Simulation summary

| Crystal | Space group | System | Theory | Cell volume per atom [Å³ per atom] | expt. |
|---|---|---|---|---|---|
| Rb2CaZnF6 | No. 225 | - | r²SCAN+D4 | 15.5 | - |
| VPd | Pmma | +0.75% uniaxial strain along [100] | AM05 | 13.6 | - |
| Au2AgGa2 | No. 164 | - | DFT-r2SCAN | 18.7 | - |
| ordered Sc0.5In0.5N | No. 129 | +1.5% biaxial strain in the (001) plane | DFT-r2SCAN | 12.3 | - |
| SrPtWO6 | No. 149 | - | DFT (LDA) | 13.6 | - |
| LiLa2AuO2Se2 | P-4m2 | +2.4% biaxial strain in the (001) plane | MACE-MPA-0 (machine-learned potential) | 19.8 | - |
| Nb2GaC MAX phase | P63/mmc | - | DFT-HSE06 | 14.3 | - |
| BaMg2Bi2O8 | No. 148 | - | DFT-PBEsol | 14.5 | - |
| Lu2Sn2O7 | No. 12 | - | HISS | 15.3 | - |
| rhombohedral LaAlO3 | R-3c | -1.5% biaxial strain in the (0001) plane | MACE-MPA-0 (machine-learned potential) | 10.9 | unstrained LaAlO3 (R-3c): volume = 10.85 Å³/atom (diffraction) |
| Ag3CuAl2 | No. 6 | - | DFT-r2SCAN | 15.5 | - |
| ScIr2Ga2 | No. 139 | - | DFT-HSE06 | 16.9 | - |
| CCl4 | No. 121 | - | rVV10 | 24.0 | - |
| Ag4SnSb | No. 99 | - | PET-MAD-S 1.6 (machine-learned potential) | 20.8 | - |
| Hf2MoAu | No. 225 | - | PBEsol+SOC | 18.0 | - |
| half-Heusler MgCuSn | - | - | DFT-PBEsol | 19.4 | volume = 20.09 Å³/atom (diffraction) |